AlTaO4 (C2/m), uniaxially strained by -1.5% along [010] by HSE06@PBE -> calculated smallest direct gap 6.293 eV
SrHfO3 (R3m), at 10 GPa by GW (G0W0@PBE) -> calculated smallest direct gap 5.770 eV [measured: SrHfO3 (Pnma): band gap = 6.1 eV (film, spectroscopic ellipsometry)]
4H-SiC (P63mc), started as P63mc by GW (G0W0@PBE) -> calculated smallest direct gap 4.276 eV [measured: SiC (3C, F-43m): smallest direct gap = 6.0 eV (298 K)]
InGaN2 (P63mc), 8 GPa by vdW-DF2 -> calculated smallest direct gap 0.500 eV [measured: In0.5Ga0.5N (alloy, wurtzite, P63mc): band gap = 1.75 eV (film, 295 K, optical absorption)]
ZrS2 (Pbcn) by revPBE -> calculated smallest direct gap 0.752 eV
c-ZrO2 by GW (G0W0@PBEsol) -> calculated smallest direct gap 5.116 eV [measured: ZrO2 (monoclinic, P21/c): smallest direct gap = 5.3 eV (electron energy loss spectroscopy)]
Sr2TiZrO6 (P4/mmm), at 6 GPa by PBEsol -> calculated smallest direct gap 2.572 eV
cubic Ag2O (Pn-3m) by HSE06 -> calculated smallest direct gap 1.231 eV [measured: band gap = 1.35 eV (approximate)]
Cs2LiLaI6 (Fm-3m) by LDA -> calculated smallest direct gap 2.999 eV
tetragonal NaNbO3 (P4/mbm) by GLLB-SC -> calculated smallest direct gap 4.302 eV [measured: NaNbO3 (Pbcm): smallest direct gap = 4.45 eV (295 K, spectroscopic ellipsometry)]
wurtzite BP by GLLB-SC -> calculated smallest direct gap 3.353 eV [measured: BP (F-43m): smallest direct gap = 4.25 eV (film, photo- and electroreflectance)]
GaAl3PAs3 (Cm), -0.8% uniaxial strain along [010] by SCAN -> calculated smallest direct gap 1.772 eV